Simulation summary

cubic AlCu₄Ta (space group F4̄3m) by PET-OMat-S (machine-learned potential) -> mean atomic volume 13.4 Å^3/atom
hexagonal Co₆Si₄Ti (space group P6̄m2) by DFT (r2SCAN) -> mean atomic volume 11.4 Å^3/atom
Sm2OS2 (space group P21/c) by PET-OMat-S+D3(BJ) (machine-learned potential) -> mean atomic volume 20.2 Å^3/atom
zinc-blende BeSe (space group F4̄3m) by DFT (r2SCAN) -> mean atomic volume 17.2 Å^3/atom
monoclinic Br₂Cl₄K₂Mo (space group C2/m) by DFT (PBEsol) -> mean atomic volume 27.4 Å^3/atom
trigonal In₃Rh₂ (space group P3̄m1) by r2SCAN+SOC -> mean atomic volume 19.2 Å^3/atom
orthorhombic In₅P₂Sb₃ (space group Imm2) by DFT (PBEsol) -> mean atomic volume 30.6 Å^3/atom
orthorhombic Ca₂Ge₅Pt₂Si (space group Amm2) by DFT (r2SCAN) -> mean atomic volume 19.4 Å^3/atom
Zr3O2 (space group R-3c) by DFT (PBEsol) -> mean atomic volume 14.0 Å^3/atom
rhombohedral HNbSe₂ (space group R3m) by HSE06+D3 -> mean atomic volume 16.6 Å^3/atom
monoclinic HfN₄Sc₅ (space group C2/m) by DFT (PBEsol) -> mean atomic volume 13.7 Å^3/atom
orthorhombic Hf₂Rh₃TaZn₆ (space group Cmm2) by PET-MAD-S 1.6 (machine-learned potential) -> mean atomic volume 15.4 Å^3/atom
orthorhombic Co₃GeNiSi (space group Pmn2₁) by DFT (r2SCAN) (remark: doubtful) -> mean atomic volume 11.0 Å^3/atom
trigonal Cu₂IrRu₃ (space group P3̄m1) by hybrid DFT (HSE06) -> mean atomic volume 13.2 Å^3/atom
MgCu2SiS2Te2 (space group Fmm2) by MACE-MPA-0 (machine-learned potential) -> mean atomic volume 23.4 Å^3/atom
tetragonal Ba₂O₈Sr₄Ti (space group I4/mmm) by DFT (PBEsol) -> mean atomic volume 17.7 Å^3/atom
CuRe2Co3Si3 (space group Amm2) by MACE-MPA-0 (machine-learned potential) (remark: doubtful: it relaxed to a cell whose proportions differ from the given one's by over 8%) -> mean atomic volume 11.9 Å^3/atom
hexagonal Ge₂Pd₆Sc (space group P6̄2m) by hybrid DFT (HSE06) -> mean atomic volume 15.4 Å^3/atom
K2SrCdBi2 (space group P-4m2) by DFT (r2SCAN) -> mean atomic volume 38.7 Å^3/atom
CaAg2In (space group Fm-3m) by DFT (PBEsol) -> mean atomic volume 20.8 Å^3/atom
trigonal AlAsInSb (space group P3m1) by DFT (r2SCAN) -> mean atomic volume 28.9 Å^3/atom
cubic FeMg₄Nb₄Ni₄Ru₃ (space group P4̄3m) by PET-OMat-S (machine-learned potential) -> mean atomic volume 14.7 Å^3/atom
trigonal Ag₂S₂Sr (space group P3̄m1) by DFT (r2SCAN) -> mean atomic volume 22.3 Å^3/atom
orthorhombic Cd₅STe₄ (space group Imm2) by Stillinger-Weber (force field) -> mean atomic volume 31.9 Å^3/atom
monoclinic O₈Pd₃Zn₂ (space group C2/m) by r2SCAN+rVV10 -> mean atomic volume 11.1 Å^3/atom
Cu8SiGe (space group P4/m) by DFT (PBEsol) -> mean atomic volume 11.7 Å^3/atom
K4AsP3H4 (space group P1) by PET-MAD-S 1.6 (machine-learned potential) -> mean atomic volume 26.2 Å^3/atom
orthorhombic C₄NbTa₃ (space group Fmm2) by DFT (r2SCAN) -> mean atomic volume 11.5 Å^3/atom
pyrochlore Sc2Si2O7 (space group Fd-3m) by DFT (PBEsol) -> mean atomic volume 9.1 Å^3/atom [measured: Sc2Si2O7 (C2/m): volume 11.47 Å³/atom (diffraction)]
Y3ScPt4Ag4 (space group Cm) by hybrid DFT (HSE06) -> mean atomic volume 19.9 Å^3/atom
hexagonal La₅Pb₃Zn (space group P6₃/mcm) by DFT (r2SCAN) -> mean atomic volume 32.4 Å^3/atom
tetragonal Au₉Hf₂Mn (space group P4/mmm) by DFT (PBEsol) -> mean atomic volume 17.5 Å^3/atom